{"compound": "HfZr2Ta5Si4", "space_group": "Cmm2", "method": "MACE-MPA-0 (machine-learned potential)", "remark": "without LO-TO splitting", "highest phonon wavenumber at q = 0 (without LO–TO splitting) [cm⁻¹]": 315}
{"compound": "TaAlBa2O6", "space_group": "P4/mmm", "system": "(001) in-plane biaxial strain of +1%", "method": "PBEsol", "remark": "without LO-TO splitting", "highest phonon wavenumber at q = 0 (without LO–TO splitting) [cm⁻¹]": 712}
{"compound": "ordered Sc0.5Al0.5N", "space_group": "R3m", "system": "lattice parameters set to GaAlN2 values", "method": "PET-OMat-S (machine-learned potential)", "remark": "without LO-TO splitting", "highest phonon wavenumber at q = 0 (without LO–TO splitting) [cm⁻¹]": 799}
{"compound": "Al5GaP6", "space_group": "P3m1", "system": "lattice parameters set to GaAl5As6 values", "method": "PBE", "remark": "without LO-TO splitting", "highest phonon wavenumber at q = 0 (without LO–TO splitting) [cm⁻¹]": 413}
{"compound": "AlBP2", "system": "isolated sheet", "method": "PBEsol", "remark": "without LO-TO splitting", "highest phonon wavenumber at q = 0 (without LO–TO splitting) [cm⁻¹]": 861}
{"compound": "wurtzite CdSe", "method": "SevenNet-0 (machine-learned potential)", "remark": "without LO-TO splitting", "highest phonon wavenumber at q = 0 (without LO–TO splitting) [cm⁻¹]": 167}
{"compound": "Al2In", "space_group": "I4/mmm", "method": "PET-OMAD-S (machine-learned potential)", "remark": "without LO-TO splitting", "highest phonon wavenumber at q = 0 (without LO–TO splitting) [cm⁻¹]": 256}
{"compound": "L12 Au3Ni", "space_group": "Pm-3m", "system": "at 8 GPa", "method": "PET-OMat-S (machine-learned potential)", "remark": "without LO-TO splitting", "highest phonon wavenumber at q = 0 (without LO–TO splitting) [cm⁻¹]": 184}
{"compound": "B1 CaS", "method": "PBE+D3", "remark": "without LO-TO splitting", "highest phonon wavenumber at q = 0 (without LO–TO splitting) [cm⁻¹]": 225, "lab value": "highest zone-centre phonon 229 cm⁻¹ (single crystal, infrared reflection)"}
{"compound": "ceria (CeO2)", "space_group": "Fm-3m", "method": "PBEsol", "remark": "without LO-TO splitting", "highest phonon wavenumber at q = 0 (without LO–TO splitting) [cm⁻¹]": 434, "lab value": "highest zone-centre phonon 465 cm⁻¹ (fluorite)"}
{"compound": "PtSe2", "system": "isolated sheet", "method": "PBE", "remark": "without LO-TO splitting", "highest phonon wavenumber at q = 0 (without LO–TO splitting) [cm⁻¹]": 223}
{"compound": "ordered PbHgSe0.5Te1.5", "space_group": "Cm", "method": "PET-OMAD-S (machine-learned potential)", "remark": "without LO-TO splitting", "highest phonon wavenumber at q = 0 (without LO–TO splitting) [cm⁻¹]": 169}
{"compound": "ordered CuIn0.5Ga0.5O2", "space_group": "P-3m1", "method": "SevenNet-l3i5 (machine-learned potential)", "remark": "without LO-TO splitting", "highest phonon wavenumber at q = 0 (without LO–TO splitting) [cm⁻¹]": 692}
{"compound": "VN", "space_group": "P63/mmc", "system": "(0001) in-plane biaxial strain of -3%", "method": "GFN1-xTB (tight binding)", "remark": "without LO-TO splitting", "highest phonon wavenumber at q = 0 (without LO–TO splitting) [cm⁻¹]": 399}
{"compound": "B2 ScRu", "space_group": "Pm-3m", "system": "+3% uniaxial strain along [110]", "method": "r²SCAN", "remark": "without LO-TO splitting", "highest phonon wavenumber at q = 0 (without LO–TO splitting) [cm⁻¹]": 219}
{"compound": "3C-AlN", "system": "(111) in-plane biaxial strain of +2.25%, no out-of-plane cell relaxation", "method": "PBEsol", "remark": "without LO-TO splitting", "highest phonon wavenumber at q = 0 (without LO–TO splitting) [cm⁻¹]": 623, "lab value": "AlN (F-43m): highest zone-centre phonon 646 cm⁻¹ (film, infrared spectroscopic ellipsometry)"}
{"compound": "Hf3WO8", "space_group": "Cmmm", "method": "PET-OMat-S (machine-learned potential)", "remark": "without LO-TO splitting", "highest phonon wavenumber at q = 0 (without LO–TO splitting) [cm⁻¹]": 773}
{"compound": "Ga2Cu9Au", "space_group": "P3m1", "method": "SevenNet-l3i5 (machine-learned potential)", "remark": "without LO-TO splitting", "highest phonon wavenumber at q = 0 (without LO–TO splitting) [cm⁻¹]": 268}
{"compound": "ordered Sn0.25Ge0.75", "space_group": "P-6m2", "method": "PBEsol", "remark": "without LO-TO splitting", "highest phonon wavenumber at q = 0 (without LO–TO splitting) [cm⁻¹]": 276}
{"compound": "anatase-type ZrO2", "system": "(001) in-plane biaxial strain of -1.5%", "method": "PBEsol", "remark": "without LO-TO splitting", "highest phonon wavenumber at q = 0 (without LO–TO splitting) [cm⁻¹]": 651, "lab value": "unstrained ZrO2 (monoclinic, P21/c): highest zone-centre phonon 757 cm⁻¹ (highest Raman-active mode, Raman spectroscopy)"}
{"compound": "ReSTe", "space_group": "R3m", "method": "PBE+D3(BJ)", "remark": "without LO-TO splitting", "highest phonon wavenumber at q = 0 (without LO–TO splitting) [cm⁻¹]": 377}
{"compound": "NbSiC2", "space_group": "P63mc", "system": "at 5 GPa", "method": "PBEsol", "remark": "without LO-TO splitting", "highest phonon wavenumber at q = 0 (without LO–TO splitting) [cm⁻¹]": 731}
{"compound": "ordered Cd0.2Hg0.4Zn0.4S", "space_group": "Imm2", "method": "PET-MAD-S 1.6 (machine-learned potential)", "remark": "without LO-TO splitting", "highest phonon wavenumber at q = 0 (without LO–TO splitting) [cm⁻¹]": 313}
{"compound": "Al2NP", "space_group": "R3m", "system": "(0001) in-plane biaxial strain of -1.5%", "method": "LDA", "remark": "without LO-TO splitting", "highest phonon wavenumber at q = 0 (without LO–TO splitting) [cm⁻¹]": 653}
{"compound": "wurtzite InAs", "space_group": "P63mc", "system": "(0001) in-plane biaxial strain of -2%", "method": "SevenNet-0 (machine-learned potential)", "remark": "without LO-TO splitting", "highest phonon wavenumber at q = 0 (without LO–TO splitting) [cm⁻¹]": 195, "lab value": "InAs (P63mc): highest zone-centre phonon 217.2 cm⁻¹ (nanostructure, 78 K, Raman scattering)"}
{"compound": "GeS", "system": "isolated sheet, biaxially strained in plane by +1%", "method": "PBE", "remark": "without LO-TO splitting", "highest phonon wavenumber at q = 0 (without LO–TO splitting) [cm⁻¹]": 337}
{"compound": "Nb2Ta2CN3", "space_group": "P-6m2", "method": "SevenNet-l3i5 (machine-learned potential)", "remark": "without LO-TO splitting", "highest phonon wavenumber at q = 0 (without LO–TO splitting) [cm⁻¹]": 601}
{"compound": "ordered InGa0.5Al0.5O3", "space_group": "P-6m2", "method": "MACE-MPA-0 (machine-learned potential)", "remark": "without LO-TO splitting", "highest phonon wavenumber at q = 0 (without LO–TO splitting) [cm⁻¹]": 685}
{"compound": "2H-AlCuO2", "system": "(0001) in-plane biaxial strain of -3.6%, no out-of-plane cell relaxation", "method": "PBE", "remark": "without LO-TO splitting", "highest phonon wavenumber at q = 0 (without LO–TO splitting) [cm⁻¹]": 871, "lab value": "unstrained AlCuO2 (delafossite, R-3m): highest zone-centre phonon 767 cm⁻¹ (powder, Raman spectroscopy)"}
{"compound": "Sc2CdS4", "space_group": "I-4", "system": "lattice parameters set to CdAl2S4 values", "method": "PBE", "remark": "without LO-TO splitting", "highest phonon wavenumber at q = 0 (without LO–TO splitting) [cm⁻¹]": 377}
{"compound": "AlGa2P2As", "space_group": "I-4m2", "method": "GFN1-xTB (tight binding)", "remark": "without LO-TO splitting", "highest phonon wavenumber at q = 0 (without LO–TO splitting) [cm⁻¹]": 371}
{"compound": "Y2TaNbO8", "space_group": "C2", "method": "SevenNet-l3i5 (machine-learned potential)", "remark": "without LO-TO splitting", "highest phonon wavenumber at q = 0 (without LO–TO splitting) [cm⁻¹]": 786}